ZrSn2S2Se4 (P3m1) | rVV10 (remark: without LO-TO splitting) | highest zone-center phonon: 295 cm⁻¹
LiSr2O6I (R-3) | rMGGAC | electron effective mass: 0.75 electron masses
antifluorite dilithium telluride, (001) in-plane biaxial strain of -0.5% | hybrid DFT (HSE06) (remark: without LO-TO splitting) | highest zone-center phonon: 306 cm⁻¹
Ba4Zn2Sb3P (Cm) | DFT (r2SCAN) | electron effective mass: 0.65 electron masses
Sc2SnTe4 (Cmmm) | DFT (r2SCAN) | density: 5.688 g/cm³ | mean distance to the nearest neighbour: 2.960 Å | lattice constant a: 8.460 Å | lattice constant b: 11.68 Å | lattice constant c: 4.248 Å | mean distance from the Sn site to its 6 nearest neighbours: 3.055 Å
P2Te5 (Fdd2) | DFT (r2SCAN) (remark: doubtful: it relaxed to a cell whose proportions differ from the given one's by over 8%) | volume: 43.3 Å³ per atom
hafnium(IV) sulfide (R-3m) | r2SCANh | calculated band gap: 1.82 eV; vs measured: HfS2 (1T layered, P-3m1): band gap 2.0 eV
half-Heusler VFeSb, at p = 2.5 GPa | DFT-LDA (remark: without LO-TO splitting) | highest zone-center phonon: 298 cm⁻¹
VMoF6 (R-3), under uniaxial strain of +2.25% in the [11-20] direction | MACE-MPA-0 (machine-learned potential) | lowest optical phonon at the zone centre (negative if imaginary): 106.2 cm⁻¹
Zn3AsI3 (Pm) | DFT (r2SCAN) | density: 4.947 g/cm³ | mean distance to the nearest neighbour: 2.523 Å | lattice constant a: 7.000 Å | lattice constant b: 4.221 Å | lattice constant c: 7.404 Å | β of the conventional cell: 90.05 °
Pd2SiGeS8 (P-1) | r2SCAN+rVV10 | hole mass (harmonic mean over directions): 0.912 m_e
VZn3 (P6_3/mmc) | r2SCAN+D3(BJ)-ATM | formation energy: -0.02 eV per atom
PbSn4SeTe4 (I4mm) | MN15-L | calculated band gap: 0.18 eV
CaZnGe (P6_3/mmc) | DFT (PBEsol) (remark: doubtful) | resistivity from phonons at 300 K (in the basal plane): 50.48 μΩ cm | resistivity from phonons at 300 K (along c): 212.1 μΩ cm | electron-phonon coupling constant λ: 0.219 | electrons' mean free path at 300 K: 21.40 nm
delafossite AgAlO2 (R-3m), +0.8% biaxial strain in the (0001) plane | DFT (r2SCAN) | energy relative to the unstrained cell: 1.518 meV/atom | mean in-plane stress, positive in tension: 3.029 GPa
In2Ga2NSb3 (Cm), at p = 3 GPa | BLYP | calculated band gap: 0.00 eV
chalcopyrite cadmium germanium diphosphide, (001) in-plane biaxial strain of -0.5% | PBE0 (remark: without LO-TO splitting) | highest zone-center phonon: 398 cm⁻¹
hafnium zirconate (P-4m2), superlattice with a 1 + 1 repeat | DD-r2SCANH | calculated band gap: 6.69 eV
gadolinium scandium oxide (Pnma), under uniaxial strain of -1% in the [001] direction | DFT (PBEsol) | longest distance from Gd to its first shell of neighbours: 2.852 Å | mean transverse strain: 0.314 %
KTl3Br4 (Pm-3m) | SCAN (remark: doubtful: it includes the strain energy of another functional's geometry) | energy of mixing from KBr and TlBr in the Fm-3m structure: -2.609 meV/atom
La2Zn2AsSbO2 (P4mm), (001) in-plane biaxial strain of +0.8% | GAM | volume: 21.7 Å³ per atom
In3Al2N2P3 (R3m), +1.2% uniaxial strain along [1-100] | PET-OMAD-S (machine-learned potential) | volume: 19.2 Å³ per atom
Cd2HfO4 (Cmmm) | DFT (PBEsol) (remark: doubtful) | hole mass (harmonic mean over directions): 1.710 m_e
CoNi2Si3P6 (C2) | vdW-DF2 | formation energy: -0.26 eV per atom
GeSe2 (I-42d) | SCAN+rVV10 | volume: 26.8 Å³ per atom
wurtzite magnesium telluride | PET-OMat-S (machine-learned potential) | volume: 34.5 Å³ per atom; vs measured: volume 32.42 Å³/atom (diffraction)
NaBaLaBr6 (P3) | DFT (PBEsol) | bulk modulus: 31 GPa
B5P4Sb (Imm2) | DFT (r2SCAN) | density: 3.895 g/cm³ | mean distance to the nearest neighbour: 1.982 Å | lattice constant a: 3.302 Å | lattice constant b: 16.54 Å | lattice constant c: 4.679 Å | mean distance from the B site to its 4 nearest neighbours: 2.029 Å
Ag2HgSnS4 (I-42m), under uniaxial strain of -1% in the [001] direction | DFT (r2SCAN) (remark: without LO-TO splitting) | highest zone-center phonon: 334 cm⁻¹
TiNbAl (P63/mmc) | r2SCAN+SOC | volume: 16.7 Å³ per atom
BeZn2CdTe4 (Pm) | PET-MAD-S 1.6 (machine-learned potential) | shear modulus (Hill average): 23.15 GPa | Young's modulus (Hill average): 59.65 GPa | Poisson's ratio (Hill average): 0.289 | longitudinal speed of sound in a polycrystal: 3.740 km/s | transverse speed of sound in a polycrystal: 2.039 km/s | elastic Debye temperature: 221.8 K
Mg7Sb (P-6m2) | hybrid DFT (HSE06) | calculated band gap: 0.00 eV